Computed values

cubic Hf3N4 (I-43d) / QSGW / calculated minimum direct band gap 2.051 eV; vs measured: band gap = 1.8 eV (cubic Th3P4 type, nearly direct; spectroscopy combined with theory, soft X-ray spectroscopy)
HgZnSn2Sb4 (I-4) / PBE0 (remark: doubtful: the k-mesh, or the interpolation on it, may be too coarse) / calculated minimum direct band gap 0.445 eV
SrBi2O4 (C2/m), uniaxially strained by +2% along [001] / r2SCAN+rVV10 / calculated minimum direct band gap 3.169 eV
BaSe3 (P-42_1m), at 0.5 GPa / ωB97X / calculated minimum direct band gap 6.729 eV; vs measured: BaSe3 (P-421m) at ambient pressure: smallest direct gap = 1.7 eV (powder, optical absorption edge)
Ti3Pt3SnSi2 (Imm2) / GGA-PBEsol / calculated minimum direct band gap 1.000 eV
Ba2Sr2As2O (I4/mmm) / HSE / calculated minimum direct band gap 1.190 eV
NaAgCdGeSe4 (I-4), +1% uniaxial strain along [100], other dimensions held / TASK / calculated minimum direct band gap 2.068 eV
CsScS2 (P6_3/mmc), at 3 GPa / r²SCAN / calculated minimum direct band gap 2.954 eV
Si2N2O (Cmc2_1), -0.8% (100) biaxial strain / r²SCAN / calculated minimum direct band gap 5.701 eV
SnS2 (R-3m), uniaxially strained by +3% along [1-100] / r2SCAN+D3(BJ) / calculated minimum direct band gap 1.958 eV; vs measured: unstrained SnS2 (CdI2 type, P-3m1): smallest direct gap = 2.88 eV (single crystal, forbidden direct transitions, optical absorption)
Zn2SnS4 (I-4), constrained to the Zn2SnSe4 lattice / N12 / calculated minimum direct band gap 1.368 eV
Na2PoI6 (I4/m) / HSE / calculated minimum direct band gap 2.759 eV